DFT results

| Compound | Symmetry | Case | Functional | Remark | Result | experiment |
|---|---|---|---|---|---|---|
| Al2Ga2SbAs3 | Pmm2 | - | PBEsol | - | V/N 24.2 A^3/atom | - |
| NbAl$_3$ | Pm-3m | - | r2SCAN+SOC | - | V/N 15.6 A^3/atom | - |
| SrMgIrGa | R3m | - | r2SCAN+SOC | - | density of states N(E) averaged over approximately E$_F$ ± 0.2 eV 0.547 states/eV per atom | - |
| Mg$_2$CdSc$_6$In$_3$ | C2/m | +2.4% biaxial strain in the (100) plane, other dimensions held | PET-MAD-S 1.6 (machine-learned potential) | - | lowest zone-centre optic mode frequency (negative when imaginary) 45.55 cm⁻¹ | - |
| WTaNbAl$_9$ | Fmm2 | - | LDA | - | V/N 15.1 A^3/atom | - |
| MoSi | Pm-3m | - | r2SCAN | - | calculated density 7.410 g/cm3; mean NN distance 2.623 Å; a 3.029 Å; average distance from the Mo site to its 8 nearest neighbors 2.623 Å | - |
| W2SiGe | Cmmm | - | PBEsol | - | V/N 14.8 A^3/atom | - |
| Zr$_3$Al$_3$Si$_2$C$_4$ | P-3m1 | - | mBEEF | - | V/N 13.5 A^3/atom | - |
| WPd2 | I4/mmm | - | HSE06 | - | calculated bandgap 0.00 eV | - |
| B$_2$NP | P-4m2 | - | GFN1-xTB (tight binding) | - | reciprocal of the direction-averaged inverse hole effective mass 0.439 m₀; G$_H$ 191.6 GPa; VRH Young's modulus 454.6 GPa; second-order elastic constant C$_{11}$ 524.6 GPa; second-order elastic constant C$_{12}$ 59.19 GPa | - |
| L12 PtNi$_3$ | Pm-3m | +1% biaxial strain in the (001) plane | MEAM (force field) | without LO-TO splitting | highest-frequency Γ mode without LO–TO splitting 276 cm⁻¹ | - |
| D022 VNi$_3$ | - | - | BLYP | - | V/N 11.7 A^3/atom | volume = 11.31 Å³/atom (diffraction) |
| Ba$_2$FeWO$_6$ | Fm-3m | - | r2SCAN | - | density of states N(E) averaged over approximately E$_F$ ± 0.2 eV 0.219 states/eV per atom; spin polarization around the Fermi energy -100 %; highest spin magnetic moment among all atomic sites 3.761 μ_B | Ba2FeWO6 (I4/m): ordered moment = 3.49 μB (for Fe, 10 K, neutron powder diffraction) |
| ScTaO$_4$ | Pnc2 | - | HSE06 | - | calculated bandgap 5.29 eV | - |
| Cu5Al | P-62m | - | LDA+SOC | doubtful: it includes the strain energy of another functional's geometry | formation energy from the elements -0.13 eV atom⁻¹ | - |
| Sc$_2$RhPd | P4/mmm | - | PBEsol | - | compression modulus 137 GPa | - |